Computed values

MACE-MPA-0 (machine-learned potential) run on Ag1 Cu2 Mn1 Se4 (space group No. 42) finished: volume per atom = 23 Å³/atom
hybrid DFT (HSE06) run on Al1 Ge2 O7 Sc1 (space group No. 5) finished: computed E_g = 5.9 eV
DFT (r2SCAN) run on Al4 Cu3 Pt1 Ta4 (space group No. 38), at 10 GPa finished: a-axis lattice constant = 7.979 angstrom, lattice constant b = 4.972 angstrom, cell length c = 8.481 angstrom, ρ = 12.02 g/cm^3, average distance from each atom to its closest neighbor = 2.544 angstrom, ⟨d_NN⟩ (Pt site, 12-fold coordination) = 2.673 angstrom
DFT-PBEsol run on Al3 Cr1 (space group No. 139) finished: electronic density of states near the Fermi level (within about 0.4 eV) = 0.465 states/eV per atom, maximum local spin moment = 1.760 Bohr magnetons, MAE (positive for easy axis) = -0.004 meV per atom, K_u = -0.045 MJ/m³, m_L (most magnetic element) = -0.010 Bohr magnetons
hybrid DFT (HSE06) run on Cd1 Gd3 O1 (space group No. 166) finished: formation enthalpy = -1.3 eV per atom
EAM (force field) run on Fe2Pd5 (space group C2/c) finished: G_H = 50.70 GPa, E_Hill = 139.4 GPa, Voigt-Reuss-Hill Poisson ratio ν_VRH = 0.375, longitudinal acoustic velocity (polycrystalline average) = 4.819 km/s, v_t (polycrystal) = 2.154 km/s, Θ_D (elastic) = 300.4 K
DFT-PBEsol run on RbMnC3N3 (space group Fm-3m), on the lattice of CsMnC3N3 finished: electronic density of states near the Fermi level (within about 0.4 eV) = 0.234 states/eV per atom, spin polarization near E_F = -90.72 %, maximum local spin moment = 1.440 Bohr magnetons
DFT-PBEsol run on tetragonal magnesium fluoride, -3% (001) biaxial strain finished: volume per atom = 10 Å³/atom [experiment: unstrained MgF2 (P42/mnm): volume = 10.88 Å³/atom (diffraction)]
hybrid DFT (HSE06) run on Hg3 Se3 Te1 Zn1 (space group No. 25) finished: computed E_g (direct) = 0.246 eV
DFT (r2SCAN) run on As1 Ga1 O3 (space group No. 160) finished: computed E_g (direct) = 4.149 eV
hybrid DFT (HSE06) run on Na2ZnSiS4 (space group Pc) finished: computed E_g = 4.4 eV
PET-OMat-S (machine-learned potential) run on Co3 Ru5 (space group No. 229) (remark: doubtful: the cell is unstable against strain in DFT) finished: second-order elastic constant C11 = 142.0 GPa, second-order elastic constant C12 = 250.6 GPa, second-order elastic constant C44 = 141.2 GPa
rev-vdW-DF2 run on WSSe (space group Cm) finished: formation enthalpy = -0.8 eV per atom
DFT (r2SCAN) run on Cd3 O6 Y2 (space group No. 160) finished: ρ = 5.748 g/cm^3, average distance from each atom to its closest neighbor = 2.200 angstrom, a-axis lattice constant = 3.666 angstrom, cell length c = 45.51 angstrom, ⟨d_NN⟩ (Cd site, 4-fold coordination) = 2.218 angstrom
rev-vdW-DF2 run on Mo1 S6 Sn2 (space group No. 162) finished: volume per atom = 22 Å³/atom
DFT (r2SCAN) run on Ag8 Au1 In3 (space group No. 160) finished: volume per atom = 20 Å³/atom